First-principles data

YNi2B2C (I4/mmm) by r²SCAN, for the best-conducting or the mean polarisation (remark: above a zero of ε1 at 2.30 eV that is too damped to count) → Epl of the lowest plasmon mode (best-conducting or average polarization) 15.92 eV
tetragonal BaMg2Pb2 (P4/nmm, no. 129) by r2SCAN meta-GGA → cell volume per atom 30.6 Å³ per atom; vs experiment: volume = 30.27 Å³/atom (diffraction)
tetragonal Al2GeMgN4 (I-42m, no. 121) by G₀W₀@r²SCAN (with r²SCAN's spin-orbit coupling added) → calculated smallest direct gap from G0W0 with spin-orbit coupling 5.37 eV, calculated energy of the minimum direct gap above Eg in G₀W₀ with SO coupling 0.00 eV
wilkmanite (Ni3Se4) by r²SCAN, from the Fermi surface → average plasma frequency ωp 3.32 eV
Zn(IO3)2·H2O (P21/c), (110) surface by r2SCAN meta-GGA (remark: perhaps lowered by a distortion) → E_surf 0.32 J m⁻²
spinel Cr2CuSe4 by r2SCAN meta-GGA → rigidity modulus 31 GPa, E-modulus 82 GPa
L21 AlNi2V, (110) face, no spin by r2SCAN meta-GGA → work function 4.62 eV
monoclinic OTi2Zr (Cc, no. 9), (001) face by r2SCAN meta-GGA → E_surf 2.06 J m⁻²
trigonal MgS3Y2 (P-3m1, no. 164) by r2SCAN meta-GGA → r2SCAN resistivity of a square wire of width 8 nm at 300 K, including any spin-orbit correction 54.7 uOhm cm, electron transport relaxation time τtr at 300 K (Drude model, r2SCAN, incl. any SOC correction) 7.2 fs, resistivity due to phonon scattering at 77 K, calculated with Ziman's formula 9.06 uOhm cm, unscreened plasma frequency (r2SCAN, spin-orbit corrected where applicable) 3.52 eV, d ln ρe-ph/dT at T = 300 K (r2SCAN, SOC-corrected where applicable) 0.361 % per K, resistivity anisotropy ρ_max/ρ_min (r2SCAN, with any spin-orbit correction) 13.35
thortveitite (O7Sc2Si2) (C2/m, no. 12) by Boltzmann equation in the hybrid HSE06 → κC/(κP + κC) at 300 K (phonon BTE, HSE06) 3.97 %, ratio of largest to smallest principal lattice thermal conductivity at 300 K from the phonon Boltzmann equation at the HSE06 level 1.18, lowest directional lattice thermal conductivity at 300 K from the Boltzmann transport equation with HSE06 9.71 W/mK, HSE06 mean relative line width of the phonon modes at 300 K from the Peierls-Boltzmann equation 1.74 %, average κL at 300 K (HSE06, BTE) 10.51 W/mK, orientation-averaged phonon thermal conductivity at 300 K for a crystallite size of 20 nm, calculated with the HSE06 hybrid functional 4.35 W/mK; vs experiment: thermal conductivity = 9.3 W/(m K) (polycrystal, 295 K, steady-state thermoreflectance)
hexagonal CHfInNb (P-6m2, no. 187), spin-orbit: if heavy by Ziman's formula (on r²SCAN's electron-phonon coupling, with PBEsol's spin-orbit correction) → d ln ρe-ph/dT at T = 300 K (r2SCAN, SOC-corrected where applicable) 0.385 % per K
Ho2O3 (C2/m) by r²SCAN+rVV10 → enthalpy of formation -3.96 eV per atom; vs experiment: Ho2O3 (C-type, Ia-3): formation enthalpy = -1880.7 kJ/mol, or -3.8984 eV/atom (298 K)
rhombohedral Hf3N4Ti (R-3m, no. 166) by Ziman's formula (on r²SCAN's electron-phonon coupling, with PBEsol's spin-orbit correction) → d ln ρe-ph/dT at T = 300 K (r2SCAN, SOC-corrected where applicable) 0.406 % per K
monoclinic Al7BN8 (Cm, no. 8) by MPB, on r²SCAN with the gap of HSE06 → smallest centre-to-centre separation of a waveguide pair at λ = 450 nm 767 nm
orthorhombic AgPr2Si3 (Imm2, no. 44) by r2SCAN meta-GGA → calculated density 6.04 g/cm3, decomposition energy ΔEd (compound minus competing phases) -22 meV per atom, DOS at EF 0.39 per eV per atom
trigonal AlBiO6Te (P-31c, no. 163) by r²SCAN+rVV10 → cell volume per atom 12.3 Å³ per atom
Ba2SrUO6 (P21/c) by perturbation theory (r²SCAN) → ε∞ (AMSET input) 3.9
GaNTi2 MAX phase by r²SCAN+rVV10, for the best-conducting or the mean polarisation (remark: above a zero of ε1 at 0.64 eV that is too damped to count) → Epl of the lowest plasmon mode (best-conducting or average polarization) 15.87 eV
Gd2MoO6 (C2/c) by r²SCAN+U with independent particles and r²SCAN+U's gap → spread in the absorption edge across light polarizations 0.09 eV, ε∞ (IPA) 5.12, absorption coefficient at 589 nm 0.00 per μm, maximum theoretical power conversion efficiency (PCE) of a solar absorber layer 50 nm thick 1.7 %
monoclinic Li3Mg2O6Sb (C2/m, no. 12), temperature: 300 by Boltzmann equation in PET-MAD, on a structure that the potential relaxed and DFT didn't → off-diagonal fraction κOD/κL at 300 K (phonon Boltzmann transport, MLFF) 13.93 %, Γ_4ph/Γ_total of heat-carrying modes (300 K, BTE, ML potential) 15.4 %, phonon mean free path at 50% cumulative lattice thermal conductivity at 300 K (BTE, machine-learning potential) 18.4 nm, MLIP lattice thermal conductivity in the a direction at 300 K from the phonon BTE 5.61 W/mK, b-axis lattice thermal conductivity at 300 K (machine-learned interatomic potential, phonon BTE) 5.65 W/mK, κL,c(300 K) from MLIP + phonon BTE 4.00 W/mK
cubic Hf2IrTc (Fm-3m, no. 225), (211) face by r2SCAN meta-GGA → E_surf 2.84 J m⁻²
D022 HfAl3 (I4/mmm) by linear response in r²SCAN → electron-phonon coupling strength 0.21
AsCV2 MAX phase by r2SCAN meta-GGA → net magnetization 0.00 μ_B/atom
monoclinic Cu2HgS3SeSn (Cm, no. 8), temperature: 300, mass of: Hg, mass: 112.4 by Boltzmann equation in r²SCAN, with Hg's mass set to 112.4 (remark: without scattering by electrons) → r2SCAN lattice thermal conductivity κ_lat in the b direction at 300 K from the Boltzmann transport equation with one element's mass altered 2.80 W/mK, phonon thermal conductivity in the c direction at 300 K from the BTE with r2SCAN force constants and one element assigned a different mass 2.30 W/mK